First-principles data

With MACE-MPA-0 (machine-learned potential), we obtain for a neutral vacant C site (Va_C) (site 1 of 3) in a sheet of PbSi3C3Sn (32-atom cell, μi = μi(pure element)) a formation energy of 2.99 eV.

Calculations on a neutral H interstitial (H_i) in Mg3ZnIn2 [P-62m] (36-atom cell, μi = μi(pure element)) with RPBE (remark: doubtful: it includes the strain energy of another functional's geometry) yield a formation energy of 0.55 eV.

Calculations on the (110) face of Heusler TiRu2Al [Fm-3m] (8.5 Å thick layer) with GGA-PBE yield a vacuum work function of 4.37 eV.

With HSE06@PBE, we obtain for the (110) face of cubic double perovskite Ba2YNbO6 (9.0 Å thick layer) a calculated smallest direct gap of 3.850 eV. Experiment gives bulk Ba2YNbO6 (Fm-3m) a band gap of 3.8 eV (powder, diffuse reflectance).

Calculations on the (001) face of Co2Ni3 [Immm] (12.2 Å thick layer) with GGA-PBEsol yield a vacuum work function of 4.52 eV.

Calculations on the (11-20) face of Al2PSb [P3m1] (6.1 Å thick layer) with GGA-PBEsol yield a calculated energy gap of 0.46 eV.

Calculations on a neutral vacant O site (Va_O) in NaGaO2 [R-3m] (28-atom supercell) with GGA-PBEsol yield an average outward displacement of the defect's nearest neighbors of -0.035 Å and a greatest distance moved by any host atom of 0.038 Å.

Calculations on a neutral vacant P site (Va_P) (next to 3 Al and 1 Ga) in GaAlP2 [R3m] (28-atom supercell) with WC yield a total spin moment per cell of 0.969 μB and a maximum local spin moment of 0.142 μB.

Calculations on the (0001) face of hcp Os (13.0 Å thick layer) with r²SCAN yield a surface energy σ of 3.18 J m-2.

Calculations on SnGe5N8 [Pm] with PET-OMAD-S (machine-learned potential) yield a GH of 50.89 GPa, a Hill Young's modulus EH of 135.7 GPa, a highest zone-center phonon frequency of the computed cell of 902.3 cm-1 and a formation energy referenced to the P63/m phases of Sn3N4 and Ge3N4 of 36.39 meV/atom.

With r²SCAN+SOC, we obtain for SnPb3Ge2Si2 [Fmm2] (remark: doubtful: it includes the strain energy of another functional's geometry) a ΔHf of 0.28 eV atom⁻¹.

With rev-vdW-DF2, we obtain for a 2D form of MoSn2S6 [C2/m] (thickness 1 layer) (remark: doubtful: the cells may differ in a second way, such as a distortion that only some of them made, so their differences needn't come from the stated change) a vacuum work function of 6.03 eV.